crystal & symmetry & system & method & result & experiment \\
\hline
Mo$_3$NiB$_3$ & Cmcm & Cl incorporated on the B sublattice (next to 2 B), site fraction 1/18 & r2SCAN & length of lattice vector a 3.191 Å; b 8.561 Å; lattice parameter c 10.76 Å; average distance from the dopant site to its 2 nearest neighbors 2.223 Å; change in average atomic volume 2.510 % & - \\
Ba3ZrRu2O9 & P63/mmc & P substituting for O (next to 2 Ru), 1 in 18 & r2SCAN & length of lattice vector a 5.850 Å; lattice parameter c 14.53 Å; average distance from the dopant site to its 2 nearest neighbors 2.228 Å; change in average atomic volume 3.406 % & - \\
In$_3$SbS$_6$ & P2$_1$/m & - & r2SCAN & length of lattice vector a 10.79 Å; b 3.879 Å; lattice parameter c 12.63 Å & - \\
K$_2$Cu$_3$Se$_4$O$_{12}$ & P$\bar{1}$ & P incorporated on the O sublattice (site 5 of 6), site fraction 1/24 & r2SCAN & length of lattice vector a 5.431 Å; b 7.708 Å; lattice parameter c 8.509 Å; average distance from the dopant site to its nearest neighbor 2.141 Å; change in average atomic volume 6.396 % & - \\
Hf$_2$Ni$_9$As & P4/mmm & P incorporated on the As sublattice, site fraction 1/4 & r2SCAN & length of lattice vector a 3.654 Å; lattice parameter c 10.83 Å; average distance from the dopant site to its 12 nearest neighbors 2.484 Å; change in average atomic volume -0.590 % & - \\
CaCu$_2$O$_3$ & Pmmn & F incorporated on the O sublattice (4-fold site), site fraction 1/24 & r2SCAN & length of lattice vector a 4.096 Å; b 10.10 Å; lattice parameter c 3.545 Å; average distance from the dopant site to its 2 nearest neighbors 2.000 Å; change in average atomic volume 0.054 % & - \\
Ba2Cu2Cd2S5 & C2/m & Ni substituting for Cu, 1 in 6 & r2SCAN & length of lattice vector a 14.74 Å; b 4.106 Å; lattice parameter c 9.163 Å; average distance from the dopant site to its 3 nearest neighbors 2.250 Å; change in average atomic volume -0.320 % & - \\
PtZnC$_4$N$_4$ & P4$_2$/mcm & - & r2SCAN & length of lattice vector a 5.353 Å; lattice parameter c 13.46 Å & a = 5.359, c = 13.455 Å (single crystal, 291 K, single-crystal X-ray diffraction) \\
Sr$_3$NiIrO$_6$ & R$\bar{3}$c & - & r2SCAN & length of lattice vector a 9.611 Å; lattice parameter c 11.06 Å & a = 9.619, c = 11.2 Å (powder X-ray diffraction) \\
MgCdZn$_2$O$_4$ & Cmmm & - & HSE06 & length of lattice vector a 6.215 Å; b 8.740 Å; lattice parameter c 3.083 Å & - \\
BaMgSi & Pnma & Cu substituting for Mg, 1 in 8 & PBEsol & length of lattice vector a 8.092 Å; b 4.677 Å; lattice parameter c 8.395 Å; average distance from the dopant site to its 4 nearest neighbors 2.635 Å; change in average atomic volume -0.803 % & - \\
β-Cr2N & P-31m & In substituting for Cr, 1 in 18 & r2SCAN & length of lattice vector a 4.745 Å; lattice parameter c 4.496 Å; average distance from the dopant site to its 3 nearest neighbors 2.228 Å; change in average atomic volume 3.208 % & - \\
cesium diuranate & C2/m & - & PBEsol & length of lattice vector a 14.49 Å; b 4.299 Å; lattice parameter c 7.502 Å & - \\
CsRbCd$_2$As$_2$ & P4mm & - & r2SCAN & length of lattice vector a 4.655 Å; lattice parameter c 8.578 Å; mass per unit volume 5.299 g cm⁻³; average nearest-neighbor distance 3.067 Å; average distance d$_{avg}$ from As to the 4 nearest atoms 2.817 Å & - \\
Ti3Si5C8 & Pm & Al substituting for Si (site 4 of 5), 1 in 10 & r2SCAN & length of lattice vector a 5.553 Å; b 3.185 Å; lattice parameter c 10.37 Å; average distance from the dopant site to its 4 nearest neighbors 2.021 Å; change in average atomic volume 0.992 % & - \\
yttrium scandate & Imma & Ba incorporated on the Y sublattice, dopant: Ba, 12.5% & r2SCAN & length of lattice vector a 5.642 Å; b 8.124 Å; lattice parameter c 5.557 Å; average distance from the dopant site to its 5 nearest neighbors 2.617 Å; change in average atomic volume 1.818 % & - \\
Na$_2$CdSiSe$_4$ & I$\bar{4}$2m & - & r2SCAN & length of lattice vector a 7.564 Å; lattice parameter c 6.707 Å & - \\
L10 NiFe & - & Cu incorporated on the Fe sublattice, site fraction 1/16 & r2SCAN & length of lattice vector a 2.521 Å; lattice parameter c 3.510 Å; average distance from the dopant site to its 12 nearest neighbors 2.502 Å; change in average atomic volume -0.023 % & - \\
L12 Fe$_3$Ni & Pm$\bar{3}$m & - & PBEsol & length of lattice vector a 3.501 Å; mass per unit volume 8.752 g cm⁻³; average nearest-neighbor distance 2.476 Å; shortest interatomic contact 2.476 Å & - \\
M-YTaO4 & C2/c & Sr substituting for Y, 1 in 4 & r2SCAN & length of lattice vector a 7.102 Å; b 11.05 Å; lattice parameter c 5.094 Å; average distance from the dopant site to its 8 nearest neighbors 2.503 Å; change in average atomic volume 3.214 % & - \\
MoReS3Se & Cm & - & r2SCAN+D3(BJ) & length of lattice vector a 12.67 Å; b 3.182 Å; lattice parameter c 5.531 Å; mass per unit volume 6.886 g cm⁻³; average nearest-neighbor distance 2.400 Å; lattice parameter β (conventional cell) 98.39 deg & - \\
TaNb$_2$AsP$_2$ & Imm2 & - & r2SCAN & length of lattice vector a 3.369 Å; b 3.370 Å; lattice parameter c 34.72 Å & - \\
SbN$_2$F$_5$ & Immm & - & HSE06+D3 & length of lattice vector a 4.049 Å; b 7.778 Å; lattice parameter c 8.886 Å & - \\
TaMoN & P4/nmm & Lu incorporated on the Ta sublattice, site fraction 1/8 & r2SCAN & length of lattice vector a 3.100 Å; lattice parameter c 7.811 Å; average distance from the dopant site to its 5 nearest neighbors 2.277 Å; change in average atomic volume 1.433 % & - \\